BaPbF4 (R-3m) was studied in r2SCAN, where its formation energy equals -3.36 eV per atom.
Within r2SCAN, cubic SiO$_2$ (No. 217) is found to have a calculated least direct gap of 6.69 eV. In the lab, SiO2 (P42/mnm) shows an optical gap of 8.75 eV (single crystal, 290 K, optical absorption threshold).